Computed values

- La2Rh4CuNiB2 (I4/mmm): PBEsol+DMFT calculated energy gap 0.00 eV
- Ta2TiAlN2 (P4/nmm): HSE03 calculated energy gap 0.00 eV
- sinoite (disilicon dinitride oxide), ε_biax = +1.6% in the (100) plane: WC calculated energy gap 5.02 eV
- BaMn2Sn2 (I4/mmm), +0.75% shear, axes [100] and [001]: PBEsol+DMFT calculated energy gap 0.00 eV
- HfTa2MoO6 (R3): DFT-PBEsol calculated energy gap 0.00 eV
- LaH2Br (R-3m), at a pressure of 4.5 GPa: HSE06+D3 calculated energy gap 3.24 eV
- Hg5S3Te2 (I-4m2), keeping the Cd5S3Te2 lattice: DFT-HSE06 calculated energy gap 0.00 eV
- W2Ni (I4/mcm): DFT-PBEsol calculated energy gap 0.00 eV
- Zr4RuCu (Cmmm), under biaxial strain of +1% in the (100) plane, other dimensions fixed: DFT-HSE06 calculated energy gap 0.00 eV
- Al5P4As (Imm2): DFT-r2SCAN calculated energy gap 1.77 eV
- CaBeF4 (I41/a), +3.6% shear strain between [110] and [001]: DFT-PBEsol calculated energy gap 8.03 eV
- Ru3PtNi2 (P3m1): PBEsol+DMFT calculated energy gap 0.00 eV
- HgZn3SeTe2S (Pm): DFT-HSE06 calculated energy gap 1.03 eV
- cubic zinc telluride, ε_biax = -1% in the (001) plane: DFT-HSE06 calculated energy gap 2.27 eV [observed: unstrained ZnTe (F-43m): band gap = 2.39 eV (2 K)]
- Cd2Zn3SSe4 (R3m), under biaxial strain of -4.5% in the (11-20) plane, other dimensions fixed: HISS calculated energy gap 2.52 eV
- anatase titanium(IV) oxide, ε_[110] = +0.5%, uniaxial: DFT-HSE06 calculated energy gap 3.62 eV [observed: unstrained TiO2 (anatase, I41/amd): band gap = 3.2 eV (bulk)]
- Ca2CoNiIn4 (Amm2): optB88-vdW calculated energy gap 0.00 eV
- InCdF2Cl (P4mm): DFT-HSE06 calculated energy gap 2.68 eV
- CoPtGeSi (Pmc2_1): DFT-HSE06 calculated energy gap 0.00 eV
- LaFCl2 (C2/c), keeping the TbFCl2 lattice: SCAN0 calculated energy gap 7.49 eV
- ScRuPtSn (I-4m2): DFT-HSE06 calculated energy gap 0.00 eV
- IrB (iridium monoboride) (Pnma): DFT-HSE06 calculated energy gap 0.00 eV
- LaTeO3F (P-1), +1% uniaxial strain along [100]: DFT-HSE06 calculated energy gap 5.05 eV
- Ga3Al2BP6 (P3m1): evGW0@r²SCAN calculated energy gap 1.69 eV
- SnGe4SiN8 (R3m): DFT-r2SCAN calculated energy gap 2.06 eV
- MgCdS2 (R3m), +0.75% biaxial strain in the (0001) plane: DFT (LDA) calculated energy gap 1.80 eV
- HfPdAgAl (F-43m), at a pressure of 10 GPa: DFT-PBEsol calculated energy gap 0.00 eV
- GaBAs2 (R3m): mBEEF calculated energy gap 0.82 eV
- YCu4Zn2 (I4/mmm): DFT-PBEsol calculated energy gap 0.00 eV
- KYS2 (P-3m1): DFT (LDA) calculated energy gap 2.12 eV [observed: KYS2 (R-3m): band gap = 4.01 eV (doped, band edge in photoluminescence excitation)]
- NbH (niobium monohydride) (Cccm): DFT-HSE06 calculated energy gap 0.00 eV
- RbO2Cl (Cmcm), keeping the KO2Cl lattice: DFT-r2SCAN calculated energy gap 2.64 eV